Simulation summary

Compound, Symmetry, Case, Method, Remark, Magnetic moment [Bohr magnetons per atom], experiment
SrCuMnTe₃, "P2₁/m, #11", -, optPBE-vdW, -, 0.69, -
Ag₃MnF₇, -, "(010) thin film, thickness: approx. 11 Å, indexing: ordered cell, substitution: Na for outermost Ag", vdW-DF2, -, 0.27, -
TbSeO₃Cl, "Pnma, #62", "(010) facet, t_film = 3.5 Å", r2SCAN, -, 1.00, -
cobalt dioxide (CoO₂), "R3̄m, #166", "atomically thin sheet, 2L", LDA, -, 0.28, -
Ta₅Mn₄Fe, "P4/mmm, #123", "(110) facet, t_film = 4.3 Å", HSE06, doubtful, 0.78, -
Co₂NiCu₂, "I4mm, #107", -, HISS, "doubtful: the cells may be in different spin or electronic states, so their differences needn't come from the stated change", 0.91, -
Mo₃Co, "Pm3̄n, #223", -, r2SCAN, -, 0.54, -
Fe₃PtNi₂, "Pmma, #51", -, r2SCAN, -, 1.74, -
EuMgAl₃, "F222, #22", -, r2SCAN, -, 1.41, -
Ta₂NiS₄, "P3̄m1, #164", "atomically thin sheet, 2L", HSE06+D3(BJ), -, 0.25, -
ErPd₂Si₂, "I4/mmm, #139", -, HSE12s, -, 0.61, "saturation moment per atom 1.52 μB (single crystal, in a saturating field, along c, 1.8 K, vibrating-sample magnetometry at 120 kOe along the easy c axis)"
Sc₂Mn₂SiGe, "Pmn2₁, #31", -, HSE06, not the ground state, 1.29, -
sanguite (KCuCl3), P21/c, -, HSE06, not the ground state, 0.20, -
Co3Pt2Ni4, -, "(100) film, about 11 Å thick (on the ordered crystal's own axes)", r2SCAN, -, 1.12, -
CrSb3Se4S4, C2/m, -, HSE06, -, 0.22, -
Sc2FeCo3, P63/mmc, "(10-10) surface, 4.2 Å film", r2SCAN, -, 1.06, -